Compound, Symmetry, Case, Functional, Remark, Result, experiment
tetragonal Br₂Li₄Se₂Sr, #123, "Sb on the Se site, substituted fraction x = 1/8", DFT (PBEsol), -, mean distance from the doped site to its 4 nearest neighbours 2.783 Å; change in volume per atom -0.372 %, -
CrF3, R-3c, "(10-10) surface, 7.1 Å film", DFT (PBEsol), -, ionization energy 6.19 eV, -
Mg3ICl5, P31m, "neutral Cu interstitial, 27-atom cell", r²SCAN+rVV10, -, computed widest gap near the Fermi level 1.462 eV; computed gap between filled and empty levels 0.841 eV, -
Hg5SSe4, R3m, "(11-20) surface, 6.5 Å film", DFT (PBEsol), -, surface energy 0.23 J/m2, -
cubic CrN₄Ti₃, #221, -, optB86b-vdW, -, density of states within about 0.4 eV of the Fermi level 0.404 states/eV per atom; spin polarisation near the Fermi level -2.55 %; largest spin moment on one atom 2.145 μB, -
BiSbS3, C2/m, "sheet, 2 layers", PBE+D3(BJ), -, mean distance to the nearest neighbour 2.567 Å; height between the outermost atoms 15.68 Å; mean spacing of the layers 8.947 Å, -
Zr2Sn2SeS7, -, sheet, DFT (PBEsol), -, mean distance to the nearest neighbour 2.549 Å; height between the outermost atoms 3.091 Å; lattice constant a 7.287 Å; lattice constant b 12.85 Å; mean distance from S to its 3 nearest neighbours 2.571 Å; mean distance from Se to its 3 nearest neighbours 2.699 Å, -
vanadium dioxide(R), -, -, DFT (PBEsol), -, density of states within about 0.2 eV of the Fermi level 0.502 states/eV per atom; spin polarisation near the Fermi level 86.65 %; largest spin moment on one atom 1.002 μB, -
fluorite CdF2, Fm-3m, "(111) surface, 15.9 Å film", PBE0@PBE, -, computed smallest direct gap 6.111 eV, bulk CdF2 (Fm-3m): smallest direct gap 8.7 eV
ScInN2, P4/mmm, "(110) surface, 6.8 Å film", DFT (PBE), doubtful: it includes the strain energy of another functional's geometry, surface energy 0.82 J/m2, -
alpha-quartz silicon dioxide(0001), -, 5.4-Å-thick slab, HSE06@PBE, -, computed band gap 5.44 eV, "bulk SiO2 (quartz, P3121): band gap 9.0 eV (approximate)"
Ta2AsP, P-6m2, -, PET-MAD-S 1.6 (machine-learned potential), without LO-TO splitting, top optical phonon 388 cm-1, -
Ag4IBr3, Pm-3m, -, DFT (PBEsol), -, volume 23.9 Å³/atom, -
rhombohedral gallium(II) sulfide, #166, -, HSE06@PBE, -, computed band gap 2.30 eV, "GaS (3-layer polytype, R-3m): band gap 2.55 eV (film, room-temperature photoluminescence)"
trigonal Ge₃Si₂Sn, #156, "neutral missing Sn atom, supercell of 24 atoms", DFT (PBEsol), -, density of states within about 0.4 eV of the Fermi level 0.257 states/eV per atom, -
ZB gallium(III) arsenide(110), -, 10.0-Å-thick slab, PBE+SOC, -, computed smallest direct gap 1.195 eV, "bulk GaAs (ZnS type, F-43m): band gap 1.35 eV (298 K)"
tetragonal CoNi₂Pd₂(110), #107, 5.6-Å-thick slab, DFT (PBEsol), -, work function 4.96 eV, -
indium monotelluride-II(001), -, 9.4-Å-thick slab, DFT (PBE), -, work function 4.47 eV, -
trigonal AuC₄IrRb₄(11-20), #164, 11.0-Å-thick slab, DFT (PBE), -, surface energy 0.26 J/m2, -
monoclinic AlAs₆Ga₇P₂, #8, -, DFT (PBE), doubtful: it includes the strain energy of another functional's geometry, energy of mixing from Ga4PAs3 and Al4PAs3 in the Amm2 structure 0.544 meV/atom, -
monoclinic selenium disulfide, #5, "neutral antisite S on the Se sublattice, supercell of 24 atoms", HSE06@PBE, -, computed gap between filled and empty levels 2.049 eV, -
orthorhombic nickel monoaluminide(001), #59, 15.3-Å-thick slab, PW91, -, work function 3.92 eV, "NiAl (CsCl structure (B2), Pm-3m): work function 4.81 eV ((110) face, photoemission low-energy cutoff)"
monoclinic hafnium titanate(010), #11, 5.5-Å-thick slab, hybrid DFT (HSE06), -, ionization energy 8.50 eV, -
orthorhombic C₆LiNa₅, #44, -, DFT (r2SCAN), -, energy of formation 0.05 eV/atom, -
ferroelectric LN(11-20), -, 10.4-Å-thick slab, DFT (PBE), -, computed smallest direct gap 3.159 eV, bulk LiNbO3 (R3c): smallest direct gap 4.12 eV (optical absorption)
orthorhombic As₂PY₃, #71, -, MACE-MPA-0 (machine-learned potential), -, energy of formation -1.58 eV/atom, -
monoclinic GeO₈Sn₃, #10, "neutral antisite Sn on the Ge sublattice, vs. pure elements, 48 atoms/cell", DFT-LDA, doubtful: it includes the strain energy of another functional's geometry, defect formation energy -0.19 eV, -
orthorhombic GeSi(100), #51, H-terminated 9.8 Å slab, DFT (PBE), -, ionization energy 4.54 eV, -
rock-salt aluminum arsenide, -, -, r²SCAN+D4, -, computed band gap 0.00 eV, "AlAs (cubic, F-43m): band gap 2.16 eV (indirect)"
WSiC2, P63mc, "neutral H interstitial, 32-atom cell", LAK, -, density of states within about 0.4 eV of the Fermi level 0.343 states/eV per atom, -
monoclinic N₃NbTa₂, #8, "C on the N site (next to 1 Nb and 5 Ta), C doping level: 16.7%", DFT (PBE), doubtful, density of states within about 0.4 eV of the Fermi level 0.280 states/eV per atom, -
monoclinic Ga₂Ni₃Sb₂(110), #12, 3.6-Å-thick slab, DFT-LDA, doubtful: it includes the strain energy of another functional's geometry, surface energy 1.03 J/m2, -